crystal & space group & experiment & functional & result \\
\hline
CuSe & F-43m & - & SevenNet-0 (machine-learned potential) & shear modulus (Hill average) 14.48 GPa; Young's modulus (Hill average) 40.69 GPa; elastic constant C11 83.55 GPa; elastic constant C12 65.52 GPa; elastic constant C44 19.90 GPa; Poisson's ratio (Hill average) 0.405 \\
Zn$_4$S$_2$SeTe & P3m1, No. 156 & - & MACE-MPA-0 (machine-learned potential) & shear modulus (Hill average) 22.94 GPa; Young's modulus (Hill average) 60.32 GPa; elastic constant C11 85.13 GPa; elastic constant C12 42.63 GPa; elastic constant C13 31.01 GPa; elastic constant C33 110.7 GPa \\
ordered InP$_{0.6}$As$_{0.4}$ & R3m, No. 160 & - & GFN1-xTB (tight binding) & shear modulus (Hill average) 19.71 GPa; Young's modulus (Hill average) 53.40 GPa; elastic constant C11 92.06 GPa; elastic constant C12 49.02 GPa; elastic constant C13 43.01 GPa; elastic constant C33 97.26 GPa \\
germanium (Ge) & - & shear modulus = 54.5 GPa (isotropic aggregate from single-crystal data), Young's modulus = 129 GPa & GFN1-xTB (tight binding) & shear modulus (Hill average) 34.10 GPa; Young's modulus (Hill average) 87.93 GPa \\
Ga3Al2P2Sb3 & Imm2 & - & PET-MAD-S 1.6 (machine-learned potential) & shear modulus (Hill average) 35.54 GPa; Young's modulus (Hill average) 88.81 GPa; Poisson's ratio (Hill average) 0.249; Vickers hardness (empirical estimate) 5.367 GPa; longitudinal speed of sound in a polycrystal 4.846 km/s; transverse speed of sound in a polycrystal 2.800 km/s \\
YAl$_3$O$_6$ & R3, No. 146 & - & MACE-MPA-0 (machine-learned potential) & shear modulus (Hill average) 97.03 GPa; Young's modulus (Hill average) 247.6 GPa; elastic constant C11 359.4 GPa; elastic constant C12 151.3 GPa; elastic constant C13 91.20 GPa; elastic constant C33 294.1 GPa \\
LiAg3Cl4 & P-43m & - & PBE & shear modulus (Hill average) 4.38 GPa; Young's modulus (Hill average) 12.49 GPa; elastic constant C11 30.92 GPa; elastic constant C12 25.93 GPa; elastic constant C44 6.39 GPa \\
silicon (Si) & - & shear modulus = 68.9 GPa, Young's modulus = 161 GPa (polycrystal, polysilicon), C11 = 165.6 GPa (300 K), C12 = 64 GPa (cubic, single crystal, 298 K, adiabatic), C44 = 79.51 GPa (298 K) & PBEsol & shear modulus (Hill average) 61.62 GPa; Young's modulus (Hill average) 151.6 GPa; elastic constant C11 156.4 GPa; elastic constant C12 62.39 GPa; elastic constant C44 73.83 GPa \\
Zr2S3Se & P3m1 & - & LDA & shear modulus (Hill average) 31.04 GPa; Young's modulus (Hill average) 75.59 GPa; elastic constant C11 142.4 GPa; elastic constant C12 30.02 GPa; elastic constant C13 12.26 GPa \\
Hf$_3$CN$_2$ & Immm, No. 71 & - & PET-OMat-S (machine-learned potential) & shear modulus (Hill average) 158.4 GPa; Young's modulus (Hill average) 391.8 GPa \\
zirconium silicate (ZrSiO$_4$) & F$\bar{4}$3m, No. 216 & ZrSiO4 (zircon, I41/amd): shear modulus = 98.5 GPa (293 K, resonant ultrasound spectroscopy), Young's modulus = 207 GPa (ceramic, 5-15% porosity) & PBEsol & shear modulus (Hill average) 20.32 GPa; Young's modulus (Hill average) 57.35 GPa; elastic constant C11 125.5 GPa; elastic constant C12 98.83 GPa; elastic constant C44 26.98 GPa \\
CdNi$_2$O$_4$ & I4$_1$/a, No. 88 & - & PET-OMat-S (machine-learned potential) & shear modulus (Hill average) 38.78 GPa; Young's modulus (Hill average) 105.7 GPa; energy relative to the Fd-3m structure -5.86 meV/atom \\